{"formula": "orthorhombic GeHfO8Sn2", "sg": "Pmmm", "case": "+1.6% biaxial strain in (100), no Poisson relaxation", "xc": "PBE0@PBE", "calculated band gap [eV]": 3.46}
{"formula": "monoclinic PtSi4Ti3", "sg": "Pm", "case": "uniaxial strain ∥ [001]: -2%", "xc": "GGA-PBEsol", "cell volume per atom [Å³/atom]": 14.4}
{"formula": "orthorhombic Fe3Ni5", "sg": "Pmm2", "case": "+1% (001) biaxial strain", "xc": "GGA-PBE", "net magnetic moment μ [μB/atom]": 1.37}
{"formula": "zinc-blende aluminum nitride", "xc": "GGA-PBE", "cell volume per atom [Å³/atom]": 10.7, "observed": "AlN (P63mc): volume 10.43 Å³/atom (diffraction)"}
{"formula": "Pd2MnNiO4", "sg": "P2/m", "xc": "optB88-vdW", "calculated band gap [eV]": 0.00}
{"formula": "tetragonal BGeLiO4", "sg": "I-4", "case": "-1.2% (001) biaxial strain", "xc": "SevenNet-0 (machine-learned potential)", "strain energy Es [meV/atom]": 1.141, "half-trace of the in-plane stress tensor (compression negative) [GPa]": -1.474}
{"formula": "trigonal I8SnSr3", "sg": "P3m1", "xc": "LDA (VWN)", "calculated band gap [eV]": 1.84}
{"formula": "tetragonal LaMnSi", "sg": "P4/nmm", "xc": "r²SCAN", "net magnetic moment μ [μB/atom]": 0.62, "observed": "saturation moment per atom 0.08 μB (PbFCl type)"}